Calculated properties

compound & symmetry & system & theory & volume [Å³/atom] & experimental value \\
\hline
Hf$_2$GeTiO$_8$ & #65 & - & HSE06 & 11.1 & - \\
ordered Sc$_{0.25}$In$_{0.5}$Al$_{0.25}$N & #166 & - & PBEsol & 11.2 & - \\
ordered Ga$_{0.2}$Al$_{0.8}$P & #82 & +0.8% equibiaxial strain in (001) & r2SCAN & 20.6 & - \\
MgZn3O4 & P-4m2 & - & BLYP & 12.7 & - \\
Sc$_2$WB$_6$ & #191 & - & PBEsol & 9.1 & - \\
GeTe2 & P3121 & - & B1WC & 31.8 & - \\
Ag$_2$CuSn & #123 & - & PBEsol & 16.8 & - \\
Cd$_7$S$_4$Se$_3$ & #160 & - & Stillinger-Weber (force field) & 26.0 & - \\
CaBe$_2$PAs & #107 & - & PBEsol+D3(BJ) & 15.5 & - \\
Ti$_4$Mo$_3$Ir & #47 & - & r2SCAN & 15.4 & - \\
ordered In$_{0.25}$Ga$_{0.5}$Al$_{0.25}$As & #82 & - & PET-OMAD-S (machine-learned potential) & 24.0 & - \\
InGa$_2$Sb$_3$ & #119 & at a pressure of 2 GPa & r2SCAN & 29.8 & - \\
InB$_4$P$_3$As$_2$ & #160 & at a pressure of 6 GPa & r2SCAN & 14.1 & - \\
SrAg$_2$Y & #225 & - & rMS-RPBEl & 26.8 & - \\
ordered In$_{0.25}$Al$_{0.75}$P & #115 & at a pressure of 1 GPa & PET-OMat-S+D3(BJ) (machine-learned potential) & 21.2 & - \\
MgGa$_2$Se$_3$Te & #1 & uniaxial strain ∥ [010]: -0.75% & r2SCAN & 27.3 & - \\
ordered Sn$_{0.5}$Ge$_{0.5}$ & #156 & at a pressure of 4.5 GPa & PBEsol & 26.7 & - \\
Mn3FeNi2 & P4/mmm & +3% biaxial strain in the (110) plane & PBEsol & 11.9 & - \\
GaAl$_2$P$_2$N & #44 & - & r2SCAN & 16.8 & - \\
HfPdCu$_4$ & #216 & - & SOGGA11 & 14.4 & - \\
SnCd$_4$Se$_5$ & #82 & +3% equibiaxial strain in (001) & SG4 & 30.2 & - \\
YAg2Al & Fm-3m & - & r2SCAN & 19.7 & - \\
WTa$_3$ & #65 & - & HSE06 & 17.4 & - \\
Ba$_2$SrPbPt$_2$O$_6$ & #8 & - & PBEsol & 16.2 & - \\
NbRuN$_2$ & #26 & - & PBEsol & 11.5 & - \\
delafossite CuAlO$_2$ & #166 & uniaxial strain ∥ [0001]: -1% & r2SCAN & 9.8 & unstrained CuAlO2 (R-3m): volume = 10.04 Å³/atom (diffraction) \\
ordered Mg$_{0.75}$Zn$_{0.25}$S & #166 & - & optB86b-vdW & 17.2 & - \\
SrAu$_2$Zn$_2$ & #69 & - & HSEsol & 21.0 & - \\
SiO$_2$ & #5 & uniaxial strain ∥ [100]: +1.5% & LDA & 16.5 & unstrained SiO2 (P3221): volume = 12.55 Å³/atom (diffraction) \\
Ga4PAs2Sb & Amm2 & - & r2SCAN & 23.6 & - \\
NiAu2 & I4/mmm & - & PBEsol & 14.8 & - \\
Y$_5$N & #12 & - & PBEsol & 25.6 & - \\